Simulation summary

At the PBE0 level, Ca7Mg4PdO12 (P3m1) shows a ΔHf of -2.65 eV atom⁻¹.
At the r2SCAN+rVV10 level, Hf2Bi (C2/m) shows a ΔHf of -0.24 eV atom⁻¹.
At the r2SCAN+rVV10 level, Ga2S3 (P-3m1) shows a ΔHf of -0.67 eV atom⁻¹. When Ga2S3 (Cc) is measured, the formation enthalpy is -122.8 kcal/mol (298 K).
According to DFT-r2SCAN, WTa (Cmmm, No. 65) has a ΔHf of -0.06 eV atom⁻¹.
According to PBE0, CdBa15O4F24 (Cm, No. 8) has a ΔHf of -3.67 eV atom⁻¹.
At the DFT-r2SCAN level, Y5Si2Te2 (Cmce, No. 64) shows a ΔHf of -1.15 eV atom⁻¹.
According to rev-vdW-DF2, Lu2Se2S (Fddd) has a ΔHf of -1.92 eV atom⁻¹.
At the DFT-HSE06 level, Ni2SiO4 (Fd-3m, No. 227) shows a ΔHf of -2.10 eV atom⁻¹. As measured, Ni2SiO4 (Fd-3m) has a formation enthalpy of -328 kcal/mol (spinel, 298 K).
At the DFT-r2SCAN level, Cu2MoO4 (Fddd) shows a ΔHf of -1.36 eV atom⁻¹.
According to r2SCAN+rVV10, InMgSc3 (Cmcm, No. 63) has a ΔHf of -0.29 eV atom⁻¹.
According to DFT-r2SCAN, Ir2Y2Ge (C2/c, No. 15) has a ΔHf of -0.95 eV atom⁻¹.
At the DFT-r2SCAN level, GaIrCe (Pnma, No. 62) shows a ΔHf of -0.90 eV atom⁻¹.
At the DFT-r2SCAN level, Be8OsMg7Si16P32 (P1, No. 1) shows a ΔHf of -0.39 eV atom⁻¹.
At the r2SCAN+U level, CrSr2O5 (C2/m, No. 12) shows a ΔHf of -2.56 eV atom⁻¹.
At the DFT-r2SCAN level, TaZr2C2 (C2/c, No. 15) shows a ΔHf of -0.81 eV atom⁻¹.
According to r2SCAN+rVV10, alpha-BeSO4 has a ΔHf of -2.01 eV atom⁻¹. As measured, it has a formation enthalpy of -281 kcal/mol (298 K).
At the vdW-DF3-opt2 level, 1T-HfSe2 (P-3m1, No. 164) shows a ΔHf of -1.33 eV atom⁻¹.
According to r2SCAN+rVV10, Ni2B (I4/mcm, No. 140) has a ΔHf of -0.30 eV atom⁻¹. In experiments on Ni2B (I4/mcm), the formation enthalpy is -0.22 eV/atom (tetragonal, 298 K).
At the DFT-r2SCAN level, fluorite-type Al2Pt shows a ΔHf of -0.97 eV atom⁻¹. Experiment gives it a formation enthalpy of -252 kJ/mol (quoted from the de Boer and Pretorius compilations).
At the r2SCAN+rVV10 level, AuAsTe (C2/m, No. 12) shows a ΔHf of 0.10 eV atom⁻¹.
At the r2SCAN+rVV10 level, Sc4SbTe4 (I4/m, No. 87) shows a ΔHf of -1.30 eV atom⁻¹.
According to DFT-r2SCAN, Pt3Ac (P63/mmc, No. 194) has a ΔHf of -0.97 eV atom⁻¹.
At the DFT-r2SCAN level, FeAl2 (Cm) (no spin) shows a ΔHf of -0.20 eV atom⁻¹. As measured, FeAl2 (P-1) has a formation enthalpy of -81.46 kJ/mol, or -0.2814 eV/atom (298 K).
According to rev-vdW-DF2, AlCdSbTe (Pmn21, No. 31) has a ΔHf of -0.28 eV atom⁻¹.